GaTe, two-dimensional crystal, biaxially strained in plane by +3% by DFT (r2SCAN) -> calculated direct band gap 1.628 eV
cubic ordered Ge$_{2.5}$Si$_{0.5}$N$_4$ in F$\bar{4}$3m, -3% biaxial strain in (001), no Poisson relaxation by HSE06@PBE -> calculated direct band gap 3.213 eV
trigonal Ti$_2$Si$_3$C$_5$ in P3m1, under uniaxial strain of +2.4% in the [1$\bar{1}$00] direction by TPSS -> calculated direct band gap 1.162 eV
Sn4S5Se3 in Cm, Cm order with 54% unlike pairs by PBEsol0 -> calculated direct band gap 2.220 eV [experiment: SnS1.25Se0.75 (alloy, P-3m1): optical gap = 1.71 eV (300 K, piezoreflectance)]
rock-salt NaCl in Fm-3m, on the lattice of AgCl by DFT (PBE) -> calculated direct band gap 5.539 eV [experiment: unstrained NaCl (Fm-3m): band gap = 9.0 eV]
WMoSe4 in P-6m2, +1.2% biaxial strain in the (0001) plane by r2SCANh -> calculated direct band gap 1.808 eV [experiment: unstrained WMoSe4 (alloy, P63/mmc): smallest direct gap = 1.56 eV (optical absorption at room temperature)]
tetragonal BaHCl in P4/nmm by DFT (PBE) -> calculated direct band gap 3.485 eV
tetragonal TaN in I4$_1$md, +1% isotropic strain within the (001) plane by DFT (PBE) -> calculated direct band gap 0.768 eV
tetragonal ordered Zr$_{0.5}$Ti$_{0.5}$O$_2$ in I$\bar{4}$m2, +4.5% isotropic strain within the (001) plane by WC -> calculated direct band gap 2.381 eV [experiment: unstrained Zr0.5Ti0.5O2 (alloy, Pbcn): band gap = 3.65 eV (diffuse reflectance at room temperature)]
M'-YTaO$_4$ by HSE06@PBE -> calculated direct band gap 6.311 eV [experiment: YTaO4 (C2/c): optical gap = 5.0 eV (single crystal, absorption edge from Tauc plots of polarized transmittance)]
CdGeO3 in R-3c, +2% biaxial strain in the (0001) plane by WC -> calculated direct band gap 0.788 eV
orthorhombic MgHgH$_3$F in Amm2 by PBE+D3(BJ) -> calculated direct band gap 0.727 eV
zinc blende GaAs, shear strain of +4.5% between the [110] and [001] directions by GW (G0W0 from PBE) -> calculated direct band gap 0.829 eV [experiment: unstrained GaAs (sphalerite, F-43m): band gap = 1.42 eV (298 K)]
AlH3 in Pnnm, +1% uniaxial strain along [100] by HSE06@PBE -> calculated direct band gap 4.440 eV [experiment: unstrained AlH3 (R-3c): optical gap = 3.72 eV (powder, UV-vis diffuse reflectance absorption edge)]
InGaN2 in R-3m, on the lattice of InAlN2 by HSE06@PBE -> calculated direct band gap 1.898 eV [experiment: In0.5Ga0.5N (alloy, wurtzite, P63mc): band gap = 1.75 eV (film, 295 K, optical absorption)]
Sr2TiPbO6 in Amm2 by hybrid DFT (HSE06) -> calculated direct band gap 3.030 eV